Calculations on TlGaTe2 [I4/mcm] (-3% uniaxial strain along [001]) with DFT-PBEsol yield a volume per atom of 29.1 Å^3/atom. In the lab, unstrained TlGaTe2 (I4/mcm) shows a volume of 30.48 Å³/atom (diffraction).
Calculations on monoclinic CoNiAl₂ [#4] (at 9 GPa) with DFT-PBEsol yield a volume per atom of 11.3 Å^3/atom.
Calculations on tetragonal potassium palladium(II) chloride [#123] with DFT-r2SCAN yield a conduction-band effective mass of 1.07 mₑ.
Calculations on HfGeO4 [Cmmm] (+2% biaxial strain in the (001) plane) with SevenNet-0 (machine-learned potential) yield a volume per atom of 11.5 Å^3/atom. As measured, unstrained HfGeO4 (I41/a) has a volume of 10.34 Å³/atom (diffraction).
With DFT-PBEsol, we obtain for Fe2PdMn [P3m1] (+1% biaxial strain in the (0001) plane) (remark: not the ground state; doubtful) a net magnetization of 0.50 Bohr magnetons per atom.
Calculations on SbPO5 [Cc] with DFT-PBE yield a theoretical electronic band gap of 1.45 eV.
Calculations on tetragonal Li₄InH₄ [#87] with PET-OMat-S (machine-learned potential) (remark: without LO-TO splitting) yield an ω_max(Γ) of 1088 cm^-1.
With rSCAN, we obtain for tetragonal CoNiZnSn [#99] a theoretical electronic band gap of 0.00 eV.